ScNi2In (Fm-3m) | PBEsol | bulk modulus K: 135 GPa
zinc-blende CdTe, (001) in-plane biaxial strain of +1% | LDA | orientationally averaged effective hole mass (harmonic average): 0.122 m_0 | E_strain: 0.811 meV per atom | mean in-plane stress (negative in compression): 0.437 GPa; vs lab value: unstrained CdTe (zincblende, F-43m): hole mass 0.66 m_e (77 K)
Heusler ScPd2Ga | PET-OMAD-S (machine-learned potential) | speed of sound (longitudinal, polycrystalline): 4.419 km s⁻¹ | transverse sound velocity v_t of the polycrystalline aggregate: 1.764 km s⁻¹ | Θ_D (elastic): 238.3 K
cubic HfCu2In (#225) | LDA | volume per atom: 15.2 Å³/atom
tetragonal RuIrSi2 (#123) | PET-OMat-S (machine-learned potential) (remark: doubtful: the cell is unstable against strain in DFT) | c11: 246.0 GPa | c12: 306.3 GPa | c13: 174.6 GPa | c33: 371.4 GPa | c44: 68.89 GPa
tetragonal MoSiAs (#129), lattice parameters set to TaSiAs values | PBE | electronic density of states near the Fermi level (within about 0.2 eV): 0.638 states/eV per atom
body-centered cubic Na, (110) in-plane biaxial strain of +1% | r²SCAN | volume per atom: 38.0 Å³/atom; vs lab value: unstrained Na (Im-3m): volume 37.71 Å³/atom (5 K, diffraction)
zinc-blende CdS, at 2 GPa | PET-MAD-S 1.6 (machine-learned potential) | average κ_L at 300 K: 10.68 W m-1 K-1 | mean phonon thermal conductivity κ_ph at 300 K, excluding phonon-isotope scattering: 11.14 W m-1 K-1; vs lab value: CdS (P63mc) at ambient pressure: thermal conductivity 0.2 W/(cm K) (300 K)